DFT results

Experimentally, WN (P-6m2) has a volume of 10.23 Å³/atom (diffraction). With PET-OMAD-S (machine-learned potential), we obtain for delta-WN (space group P-6m2) an average volume per atom of 10.1 Å³/atom.
With HSE06 hybrid DFT, we obtain for Ba2Al2O5 (space group P4/mmm) an average volume per atom of 13.2 Å³/atom.
Calculations on SrTaO3 (space group I4/mcm) (+1% uniaxial deformation along [110]) with r2SCAN meta-GGA yield an average volume per atom of 13.2 Å³/atom.
Calculations on Hf2MoPb (space group P4/mmm) with MACE-MPA-0 (machine-learned potential) yield an average volume per atom of 20.7 Å³/atom.
With DFT (PBEsol), we obtain for HfFePd6 (space group P4/mmm) ((001) biaxial strain, ε = -1.6%) an average volume per atom of 14.5 Å³/atom.
With DFT (PBEsol), we obtain for CaPb2S3 (space group P-3m1) an average volume per atom of 24.8 Å³/atom.
Calculations on Ba2Pd3O5 (space group Cmmm) with DFT (PBEsol) yield an average volume per atom of 15.6 Å³/atom.
With rev-vdW-DF2, we obtain for Ag2TeCl6 (space group R-3) an average volume per atom of 25.3 Å³/atom.